HSE06 predicts that ordered Mg₀.₇₅Zn₀.₂₅Te (P4̄3m, No. 215) has a calculated direct band gap of 2.76 eV, a calculated Eg (with SOC) of 2.47 eV, a theoretical density of 4.14 g cm⁻³ and an energy relative to competing phases of 12 meV per atom. r2SCAN+U gives MnAs2O6 (P-31m) a MFP above which phonons contribute half of κL at 300 K from the Boltzmann transport equation with r²SCAN+U of 33.3 nm and a four-phonon contribution to the total scattering rate of heat-carrying phonons at 300 K (BTE, r2SCAN+U) of 5.7 %. at 0 K, r2SCAN+rVV10 gives CH2ON4 (P41212) a largest component of the clamped Pockels tensor of 0.54 pm/V, a max. n³r^S of 2.1 pm/V and a maximum clamped electro-optic figure of merit n³r/ε (ε along the field) of 0.61 pm/V. HSE06 gives Hf2ZrN4 (Pnma) a volume per atom of 12.2 Å³/atom. r2SCAN+U predicts that SnMnCaO₄ (Pmc2₁, No. 26) has a maximum magnetic moment on an individual atom of 4.21 Bohr magnetons, a magnetization of 0.00 T and an energy of the lowest non-ferromagnetic order relative to the ferromagnetic state of -15 meV per magnetic atom. r²SCAN gives CuZnGaTe3 (Cm) a net spin moment of 0.00 Bohr magnetons per atom. r²SCAN predicts that SnGa₄O₈ (C2/m, No. 12) has a net spin moment of 0.00 Bohr magnetons per atom. the Bethe-Salpeter equation (on r2SCAN's bands) predicts that Ti₆Na₂O₁₃ (C2/m, No. 12) has a lowest singlet exciton binding energy from the Bethe–Salpeter equation of 0.949 eV, a singlet–triplet energy gap ΔEST of 132.8 meV, a lowest bright exciton oscillator strength for optimally polarised light of 4.7 per nm³, a total oscillator strength of the lowest bright exciton of 1.58 per nm³, a splitting between the lowest singlet and the first non-dark singlet of 0.000 meV and an energy of the first bright exciton relative to the lowest singlet exciton of 0.000 meV. r²SCAN predicts that the (101) face of Sc₄CO (Imma, No. 74) has a surface energy σ of 1.40 J/m2. phonons alone in r2SCAN, at 300 K gives Sc₆As₅Se (C2/m, No. 12) an electronic mean free path ℓ at T = 300 K from r²SCAN, with any spin–orbit coupling correction included of 18.8 nm and a phonon contribution to the electrical resistivity at 300 K at the r2SCAN level, with any spin-orbit coupling (SOC) correction included of 16.17 μΩ cm. r2SCAN+rVV10 predicts that Sr4TiN4 (P-1) has a volume per atom of 18.2 Å³/atom. GGA-PBEsol predicts that Zn₂SrLi₂Si₂ (R3̄m, No. 166) has a ΔEf of -0.38 eV/atom. derived from Berry phases under strain for piezoelectricity (r2SCAN+rVV10, with HSE06's ε∞) predicts that Mg3MnSe4 (P-43m) has a figure of merit for sensing in a substrate-clamped film of 3.8 GV/m. r²SCAN gives MgTe (Fm-3m) a volume per atom of 26.3 Å³/atom. Experiment gives MgTe (P63mc) a volume of 33.00 Å³/atom (diffraction). HSE06+D3 gives ilmenite-type BiNaO₃ a calculated E_gap of 2.92 eV. Measurements on it find a band gap of 2.6 eV. r²SCAN predicts that Na2SnS3 (Cmc21) has a phononic thermal conductivity κph parallel to the crystallographic a axis at 300 K from the BTE at the r2SCAN level of 1.22 W m-1 K-1, a lattice thermal conductivity along the b axis at 300 K (BTE, r2SCAN) of 1.19 W m-1 K-1, a lattice thermal conductivity along the c axis at 300 K (BTE, r2SCAN) of 1.32 W m-1 K-1, a MFP below which phonons contribute 50% of κ_lat at 300 K (r²SCAN, BTE) of 14.6 nm, a κL (avg., isotopically pure, 300 K, r2SCAN-BTE) of 1.25 W m-1 K-1 and a four-phonon scattering fraction for heat-carrying modes at 300 K from the Boltzmann transport equation with r2SCAN of 16.6 %. r²SCAN gives RbLaO2 (R-3m) a theoretical density of 5.38 g cm⁻³, an energy relative to competing phases of -102 meV per atom and a cohesion energy of 5.42 eV/atom. r²SCAN predicts that Ag₆GeO₈S (I4₁/amd, No. 141) has a modulus of rigidity of 21 GPa and a tensile modulus of 59 GPa. r2SCAN+rVV10 predicts that the (001) face of ZnCu₂SiSe₃S (Cm, No. 8) (remark: may be polar) has a surface energy σ of 1.10 J/m2. HSE06+D3 gives CdGa2S4 (I-4) a volume per atom of 21.8 Å³/atom. Experimentally, it has a volume of 22.37 Å³/atom (diffraction). r2SCAN+rVV10 gives BaPo (Fm3̄m, No. 225) a volume per atom of 45.7 Å³/atom. r²SCAN predicts that ZnBi₄O₉ (P2/c, No. 13) has a maximum directional lattice thermal conductivity at 300 K from the Boltzmann transport equation with r2SCAN of 1.76 W m-1 K-1. r²SCAN predicts that monoclinic Nb₂SrO₆ has a calculated direct band gap of 3.53 eV. Measurements on it find a band gap of 4.18 eV (powder, UV-vis diffuse reflectance absorption edge). HSE06+D3 gives BiAs₃Te₆ (R3m, No. 160) a ΔEf of -0.04 eV/atom.